Computed values

PtSSe in P-3m1, no. 164 by r²SCAN+D3(BJ) → average volume per atom 19.9 A^3/atom
BaAg2Al in R-3m, no. 166, on the lattice of BaCu2Al by AM05 → density of states within about 0.2 eV of the Fermi energy 0.498 states/eV per atom, mean Fermi velocity ⟨vF⟩ 6.268 10⁵ m/s
CsPbO6I in P312, no. 149, at 5 GPa by DFT (PBEsol) (remark: without LO-TO splitting) → ω_max(Γ) 674 cm⁻¹
Ga3AlNAs3 in Pmm2, no. 25 by PET-OMat-S (machine-learned potential) (remark: without LO-TO splitting) → ω_max(Γ) 431 cm⁻¹
LiZrPtIn in F-43m, no. 216, +2% biaxial strain in the (001) plane by PBEsol+SOC → calculated band gap 0.98 eV
MgSc2SnN4 in I-42m, no. 121 by PET-OMat-S+D3(BJ) (machine-learned potential) → average volume per atom 14.2 A^3/atom
AgIn2PS2 in I-4m2, no. 119 by TASK → electron band mass 0.17 m₀
Ga4AlP3Sb2 in R3m, no. 160 by DFT (PBEsol) (remark: without LO-TO splitting) → ω_max(Γ) 429 cm⁻¹
AgF in I4/mmm, no. 139 by r²SCAN+rVV10 → density of states within about 0.2 eV of the Fermi energy 0.240 states/eV per atom, mean Fermi velocity ⟨vF⟩ 2.063 10⁵ m/s
InSbTeO6 in P312, no. 149 by MACE-MPA-0 (machine-learned potential) → average volume per atom 16.6 A^3/atom
ZnInGaSe3Te in P1, no. 1 by DFT (r2SCAN) → average electronic part of the relative permittivity 7.164, directionally averaged long-wavelength refractive index 2.676
LuAlSi2O7 in C2 by DFT (r2SCAN) (remark: doubtful) → harmonic average of the effective mass of holes over crystal directions 2.819 m₀
ZnCd3SSeTe2 in Cm by MACE-MPA-0 (machine-learned potential) → VRH shear modulus G 15.57 GPa, aggregate Young's modulus Y (VRH) 41.61 GPa, Γ-point frequency of the computational cell's topmost phonon branch 246.0 cm⁻¹, Cd4SSeTe2–Zn4SSeTe2 mixing energy (I-42m endmembers as reference) 2.198 meV/atom, polycrystalline Poisson's ratio ν (Hill average) 0.336, isotropic aggregate VP 3.465 km s⁻¹
Sc4ZrO4 in I4/m, no. 87 by SevenNet-0 (machine-learned potential) → elastic stiffness constant C44 59.05 GPa, polycrystalline Poisson's ratio ν (Hill average) 0.345, isotropic aggregate VP 7.083 km s⁻¹, shear sound speed (polycrystalline) 3.449 km s⁻¹, θD from the mean sound velocity 487.8 K
rhombohedral Sb by HSE06+D3(BJ) → average volume per atom 28.7 A^3/atom [experimental value: volume = 29.99 Å³/atom (78 K, diffraction)]
CsRbSr2As2 in P4mm, no. 99 by LC-ωPBE → calculated band gap 5.83 eV
HfTiNbPd in P4mm, no. 99 by SevenNet-0 (machine-learned potential) (remark: doubtful: it relaxed to a cell whose proportions differ from the given one's by over 8%) → formation energy per atom -0.37 eV per atom
hexagonal ZrO in P-62m, no. 189, +0.8% uniaxial strain along [1-100] by DFT (r2SCAN) → average volume per atom 12.9 A^3/atom [experimental value: unstrained ZrO (Fm-3m): volume = 12.33 Å³/atom (diffraction)]
ScGaAlN3 in P3m1, no. 156, -1% uniaxial strain along [1-100] by DFT (PBEsol) (remark: without LO-TO splitting) → ω_max(Γ) 706 cm⁻¹
CaZnSi in P4/nmm, no. 129 by AM05 → density of states within about 0.2 eV of the Fermi energy 0.179 states/eV per atom
OsAsSb in Pmn2_1, no. 31 by PET-OMat-S+D3(BJ) (machine-learned potential) → K0 162 GPa
GaAl3PN2As in Pm, no. 6 by r²SCAN+D3(BJ) → average volume per atom 15.2 A^3/atom
HfRuI6 in P-31m, +1.5% biaxial strain in the (0001) plane, other dimensions held by HSE06+D3 (remark: without LO-TO splitting) → ω_max(Γ) 208 cm⁻¹
Zr2PtPd in Cmmm by PET-MAD-S 1.6 (machine-learned potential) → minimum optical phonon frequency ω_min at the Γ point (imaginary modes negative) 22.81 cm⁻¹
Sr2PdPtH8 in C2/m, no. 12 by DFT (PBEsol) → K0 42 GPa
MgB in R-3m, no. 166 by r²SCAN-L → density of states within about 0.2 eV of the Fermi energy 0.226 states/eV per atom, mean Fermi velocity ⟨vF⟩ 6.978 10⁵ m/s, unscreened plasma energy averaged over polarisation directions 5.661 eV, basal-plane Drude plasma energy ħω_p 6.069 eV, intraband plasma frequency ωp (E ∥ c) 4.741 eV, orientationally averaged ρλ figure of merit 13.17 10⁻¹⁶ Ω m²
WRh2 in Immm, no. 71 by hybrid DFT (HSE06) → shear sound speed (polycrystalline) 3.093 km s⁻¹, θD from the mean sound velocity 425.2 K
Tl2ZrF6 in P-3m1, no. 164 by TASK → calculated lowest direct band-gap energy E_dir 7.217 eV
ZrGaAl2 in I4/mmm by DFT (PBEsol) (remark: without LO-TO splitting) → ω_max(Γ) 305 cm⁻¹
YCuAs in P6_3/mmc, no. 194 by DFT (PBEsol) → bulk resistivity at room temperature 34.3 μΩ cm
EuPo in Fm-3m by PBEsol+SOC → calculated band gap 0.00 eV
MgHf2Au3 in P4/mmm, at 10 GPa by DFT (r2SCAN) (remark: without LO-TO splitting) → ω_max(Γ) 278 cm⁻¹